Task: estimate the DFT (PBEsol) result for AlSc2N3 (P-3m1).
Answer: average volume per atom 10.2 A^3/atom

Q: What does HSE06@PBE give for wurtzite-derived MgGeN2 (+2% biaxial strain in the (100) plane)?
A: The calculated min. direct gap is 4.053 eV.
As measured, MgGeN2 (Pna21) has a band gap of 4.28 eV (film, optical transmittance).

Q: What does WC give for indium aluminum oxide (In3AlO6) (R3) (remark: doubtful)?
A: The harmonic mean of the directional hole effective masses is 1.681 m_0.

Task: estimate the PBE+D3(BJ) result for Mo2S3Se (P3m1).
Answer: effective mass of electrons 0.58 m_0

Task: estimate the r2SCAN meta-GGA result for yttrium indium gallium oxide (YIn2GaO6) (R3).
Answer: calculated min. direct gap 2.768 eV

Q: What does DFT (PBEsol) give for lithium lead oxide (Li8PbO6) (R-3) (at 2.5 GPa)?
A: The calculated band gap is 2.68 eV.

Task: estimate the DFT (PBE) result for intermetallic TaNbRu2 (P4/mmm) (+1.6% biaxial strain in the (001) plane).
Answer: average DOS within approximately ±0.2 eV of the Fermi level 0.915 states/eV per atom and mean Fermi velocity ⟨v_F⟩ 3.621 10⁵ m/s

Q: What does DFT-LDA give for ruthenium nickel germanide (RuNiGe2) (Pmn21) (-3% biaxial strain in the (010) plane)?
A: The calculated band gap is 0.00 eV.

Q: What does GFN1-xTB (tight binding) give for Al4PAs3 (Amm2) (-0.8% biaxial strain in the (001) plane)?
A: The average volume per atom is 21.4 A^3/atom.

Q: What does DFT (PBEsol) give for NiAl2 (Immm)?
A: The average DOS within approximately ±0.2 eV of the Fermi level is 0.269 states/eV per atom and the mean Fermi velocity ⟨v_F⟩ is 7.738 10⁵ m/s.

Task: estimate the r2SCAN meta-GGA result for europium zirconium carbide (EuZrC4) (C2/m).
Answer: total magnetic moment per atom 1.10 μB/atom

Q: What does PET-OMat-S (machine-learned potential) give for intermetallic Ru4RhCoAl6 (P4mm) (+0.75% biaxial strain in the (001) plane)?
A: The ΔE vs. the undeformed cell is 1.490 meV/atom and the mean in-plane stress (negative in compression) is 2.388 GPa.

Task: estimate the DFT (PBE) result for a freestanding sheet of MoReS3Se (+1% biaxial strain in its plane).
Answer: average DOS within approximately ±0.2 eV of the Fermi level 0.598 states/eV per atom, ΔE vs. the undeformed cell 1.577 meV/atom and average in-plane stress σ_2D (+ tensile, − compressive) 0.783 N/m

Task: estimate the DFT (PBE) result for lead cadmium sulfide (PbCdS2) (R3m) (at 6 GPa).
Answer: effective mass of electrons 0.62 m_0

Task: estimate the LAK result for Cd4Zn2SSe5 (P3m1) (-0.5% biaxial strain in the (0001) plane).
Answer: harmonic mean of the directional hole effective masses 0.430 m_0

Task: estimate the r²SCAN+rVV10 result for potassium cadmium iodide (KCdI3) (Pm-3m) (at 4 GPa).
Answer: calculated min. direct gap 0.917 eV

Task: estimate the optB88-vdW result for zirconium hafnium oxide (ZrHfO4) (I-4m2) (remark: doubtful).
Answer: harmonic mean of the directional hole effective masses 2.087 m_0

Task: estimate the LAK result for PbCr2GeO6 (P4mm).
Answer: total magnetic moment per atom 0.40 μB/atom

Task: estimate the DFT (PBEsol) result for intermetallic Ag2CoAl (P4/mmm) (at 4 GPa).
Answer: mean Fermi velocity ⟨v_F⟩ 3.153 10⁵ m/s

Task: estimate the SevenNet-0+D3(BJ) (machine-learned potential) result for NaSb2NbO6 (P4mm).
Answer: average volume per atom 14.7 A^3/atom

Task: estimate the SevenNet-l3i5 (machine-learned potential) result for CaCu5-type YCo5 (-1% biaxial strain in the (0001) plane).
Answer: ΔE vs. the undeformed cell 1.810 meV/atom and mean in-plane stress (negative in compression) -2.130 GPa

Q: What does DFT (PBEsol) give for a sheet of ZrPI (+1% biaxial strain in its plane) (remark: without LO-TO splitting)?
A: The ω_max(Γ) is 314 cm⁻¹.

Task: estimate the SevenNet-0 (machine-learned potential) result for Ag2CuIn3Sn2 (Pm) (remark: doubtful: it relaxed to a cell whose proportions differ from the given one's by over 8%).
Answer: bulk modulus B 53 GPa

Task: estimate the DFT (PBE) result for tantalum niobium chromium nitride (Ta2NbCrN4) (P3m1) (+1.2% biaxial strain in the (0001) plane) (remark: doubtful).
Answer: average DOS within approximately ±0.2 eV of the Fermi level 0.516 states/eV per atom, ΔE vs. the undeformed cell 3.595 meV/atom and mean in-plane stress (negative in compression) 3.837 GPa

Q: What does HSE06 hybrid DFT give for low quartz (SiO2) (+3% uniaxial strain along [1-100], other dimensions held)?
A: The calculated band gap is 7.38 eV.
When unstrained SiO2 (quartz, P3121) is measured, the band gap is 9.0 eV (approximate).

Task: estimate the DFT (PBE) result for scandium gallium nitride (Sc5Ga2N7) (C2/m).
Answer: calculated min. direct gap 1.047 eV

Q: What does DFT (PBEsol) give for Ga2PAs (P3m1)?
A: The frequency of the lowest Γ-point optical mode (negative values denote imaginary frequencies) is 64.76 cm⁻¹.

Q: What does MACE-MPA-0 (machine-learned potential) give for hafnium zirconium titanium nitride (HfZr4TiN6) (Pm)?
A: The bulk modulus B is 256 GPa.

Task: estimate the GW (G₀W₀@PBEsol) result for Ga3PAs2 (P3m1).
Answer: calculated band gap 1.22 eV

Task: estimate the HSEsol result for a freestanding sheet of Sb2Te2S.
Answer: electron affinity (EA) 4.34 eV

Q: What does MS2 give for cobalt nickel silicide (Co2Ni3Si10) (Immm)?
A: The average DOS within approximately ±0.4 eV of the Fermi level is 0.166 states/eV per atom.

Task: estimate the PET-OMat-S (machine-learned potential) result for In2PAs (P-4m2) (+0.75% uniaxial strain along [001]).
Answer: average volume per atom 28.1 A^3/atom